| crystal | symmetry | case | theory | result | expt. |
|---|---|---|---|---|---|
| Ti4ZnCoN2 | Amm2 | -2.4% biaxial strain in the (010) plane | DFT-r2SCAN | lowest optical phonon frequency at Γ (imaginary shown as negative) -29.90 cm-1 | - |
| alpha-Ga2O3 | R-3c, #167 | under uniaxial strain of +4.5% in the [1-100] direction, other dimensions fixed | DFT-PBEsol | lowest optical phonon frequency at Γ (imaginary shown as negative) 135.5 cm-1; ε_∞ (isotropic average) 4.665; n_avg (long-wavelength limit, mean over directions) 2.160 | Ga2O3 (R-3c): refractive index 2.01 (film, 269 nm, at 633 nm, spectroscopic ellipsometry); unstrained Ga2O3 (α, corundum, R-3c): electronic permittivity 3.69 |
| orthorhombic Au3Ga2B (gold gallium boride) | Pmm2, #25 | - | DFT-PBEsol | lowest optical phonon frequency at Γ (imaginary shown as negative) 17.42 cm-1 | - |
| NaGaPbO4 | I-4 | - | DFT-PBEsol | lowest optical phonon frequency at Γ (imaginary shown as negative) 133.0 cm-1 | - |
| delafossite LaCuO2 | R-3m, #166 | under uniaxial strain of +1% in the [11-20] direction | MACE-MPA-0 (machine-learned potential) | lowest optical phonon frequency at Γ (imaginary shown as negative) 110.5 cm-1 | - |
| monoclinic Ba2Ag2S2Se | C2/m, #12 | under biaxial strain of +3% in the (001) plane, other dimensions fixed | DFT-r2SCAN | lowest optical phonon frequency at Γ (imaginary shown as negative) 39.28 cm-1 | - |
| orthorhombic SrCuO2 (strontium copper oxide) | Cmcm, #63 | biaxially strained by -1% in the (010) plane | DFT-r2SCAN | lowest optical phonon frequency at Γ (imaginary shown as negative) 82.32 cm-1 | - |
| cubic NbCo2Zn intermetallic | Fm-3m, #225 | - | PET-OMat-S (machine-learned potential) | lowest optical phonon frequency at Γ (imaginary shown as negative) 198.4 cm-1 | - |
| Ba4Zn2Sb3P | Cm | - | MACE-MPA-0 (machine-learned potential) | lowest optical phonon frequency at Γ (imaginary shown as negative) 45.06 cm-1 | - |
| K2ZnSe2 | Ibam | - | DFT-PBEsol | lowest optical phonon frequency at Γ (imaginary shown as negative) 63.27 cm-1 | - |
| tetragonal Cs2TeCl4Br2 | I4/mmm, #139 | - | DFT-r2SCAN | lowest optical phonon frequency at Γ (imaginary shown as negative) 32.61 cm-1; ε_∞ (isotropic average) 3.318; n_avg (long-wavelength limit, mean over directions) 1.822; n_e − n_o 0.091 | - |
| Zr2TiCu | P4/mmm | - | PET-OMat-S (machine-learned potential) | lowest optical phonon frequency at Γ (imaginary shown as negative) 117.6 cm-1 | - |
| orthorhombic PdSb2 (palladium antimonide) | Pnnm, #58 | under uniaxial strain of +1.2% in the [010] direction | DFT-r2SCAN | lowest optical phonon frequency at Γ (imaginary shown as negative) 73.61 cm-1 | - |
| hexagonal MoN (molybdenum nitride) | P63/mmc, #194 | under uniaxial strain of -0.5% in the [0001] direction | DFT-HSE06 | lowest optical phonon frequency at Γ (imaginary shown as negative) 124.0 cm-1 | - |
| tetragonal K2MoOBr5 | I4mm, #107 | - | DFT-PBEsol | lowest optical phonon frequency at Γ (imaginary shown as negative) -32.67 cm-1 | - |
| trigonal In6PAs2Sb3 | P3m1, #156 | - | DFT-r2SCAN | lowest optical phonon frequency at Γ (imaginary shown as negative) 24.88 cm-1; directionally averaged lattice thermal conductivity κ_L at room temperature 9.942 W/m-K; lattice thermal conductivity perpendicular to the c axis at room temperature 10.99 W/m-K; κ_l,avg (300 K, no isotope scattering) 9.977 W/m-K | - |